DFT results

Compound  Symmetry  Case  Method  Remark  Result  experiment
Ni2TaHf2Si3  Cm, No. 8  -  PBEsol  -  minimum first-shell distance around Ta 2.631 Å; longest Ta bond length in the first coordination shell 3.378 Å  -
MgGeN2  P3m1, No. 156  +0.8% uniaxial strain parallel to [0001]  PET-OMat-S (machine-learned potential)  -  strain energy 0.650 meV atom⁻¹; stress along the uniaxial loading direction (positive for tension) 2.145 GPa  -
hexagonal Ge2Bi2Te5  P-3m1, No. 164  -  r2SCAN+rVV10  -  computed E_g 0.76 eV  -
Ta2O5  Pmmn, No. 59  (100) in-plane biaxial strain of -1%  PBEsol  -  average volume per atom 13.6 Å^3/atom  unstrained Ta2O5 (Pmmm): volume = 12.73 Å³/atom (diffraction)
FeCo  R-3m, No. 166  -  PBE  -  electronic DOS in a window of about ±0.2 eV centered on the Fermi energy 1.388 states/eV per atom; ⟨v_F⟩ 2.724 10⁵ m/s; spin polarisation near the Fermi level -9.43 %; maximum atom-resolved spin moment 2.176 Bohr magnetons  FeCo (ordered CsCl type, Pm-3m): ordered moment = 3.05 μB (for Fe, approximate)
PdCo3Si4  R3, No. 146  -  LDA  -  electronic DOS in a window of about ±0.2 eV centered on the Fermi energy 0.419 states/eV per atom  -
TiSn3O8  Immm  -  PBE  -  length of lattice vector a 6.354 Å; unit cell dimension b 6.757 Å; lattice parameter c 6.768 Å; D_calc 6.080 g/cm³; average nearest-neighbor distance ⟨d_NN⟩ 2.022 Å; minimum first-shell distance around Ti 1.982 Å  -
γ-VH2  -  -  PBEsol  -  ⟨v_F⟩ 3.555 10⁵ m/s; VRH shear modulus G 97.95 GPa; Young's modulus (Voigt–Reuss–Hill average) 250.9 GPa; elastic stiffness coefficient c11 312.1 GPa; elastic stiffness coefficient c12 130.0 GPa; elastic stiffness coefficient c44 102.9 GPa  -
CoGe  F-43m, No. 216  -  PBEsol  -  electronic DOS in a window of about ±0.2 eV centered on the Fermi energy 0.626 states/eV per atom; ⟨v_F⟩ 5.017 10⁵ m/s; relative energy vs. the P213 polymorph 819.6 meV atom⁻¹  -
half-Heusler PtYSb  -  -  PBE  -  average volume per atom 24.1 Å^3/atom  volume = 23.05 Å³/atom (diffraction)
C  -  isolated sheet, in-plane ε_xx = ε_yy = +1.2%  PBEsol  -  min. optical phonon freq. at Γ (imag. as negative) 876.1 cm-1  -
Ta2NbN3  P3  -2.4% uniaxial strain along [11-20]  r2SCAN  -  computed E_g 0.00 eV  -
Mo5Ge3  I4/mcm, No. 140  -  PBEsol  -  average volume per atom 14.8 Å^3/atom  -
Nb2HfN3  I4/mmm, No. 139  (110) in-plane biaxial strain of +1.5%  MACE-MPA-0 (machine-learned potential)  -  average volume per atom 11.6 Å^3/atom  -
LaCo3Si  P4/nmm  -  PBE  -  maximum atom-resolved spin moment 1.200 Bohr magnetons  -
AlInO3  Pm-3m, No. 221  -  PBEsol  -  length of lattice vector a 3.677 Å; D_calc 6.338 g/cm³; average nearest-neighbor distance ⟨d_NN⟩ 1.991 Å; minimum first-shell distance around O 1.839 Å; longest O bond length in the first coordination shell 1.839 Å  -
Ti3Se2O4  C2  -3% biaxial strain in the (001) plane  PBE0  -  computed direct gap E_g,dir 3.132 eV  -
V2CoSe4  C2/m, No. 12  -1% uniaxial strain parallel to [100]  PET-OMAD-S (machine-learned potential)  -  average volume per atom 15.9 Å^3/atom  -
Ge3Si  P3m1, No. 156  (0001) in-plane biaxial strain of -3%  SevenNet-0 (machine-learned potential)  -  average volume per atom 22.0 Å^3/atom  -
Zn2PdMg  Fm-3m, No. 225  -  PET-OMat-S (machine-learned potential)  -  min. optical phonon freq. at Γ (imag. as negative) 120.2 cm-1  -
InGaSe2  -  sheet, -0.75% biaxial strain in its plane  PBE  doubtful  electron affinity (EA) 4.46 eV  -
GeSi5C2  Pmm2  +0.5% biaxial strain in the (001) plane  PBE  -  electronic DOS in a window of about ±0.2 eV centered on the Fermi energy 0.072 states/eV per atom; strain energy 0.402 meV atom⁻¹; average in-plane stress (σ_xx + σ_yy)/2 (tensile > 0) 1.070 GPa  -
Sn2AlLiP4  I-4, No. 82  -  PBE+D3(BJ)  -  computed E_g 1.23 eV  -
AlN  -  -  PBEsol  -  min. optical phonon freq. at Γ (imag. as negative) 235.7 cm-1; one-third of the trace of the high-frequency dielectric tensor 4.564  electronic permittivity = 4.6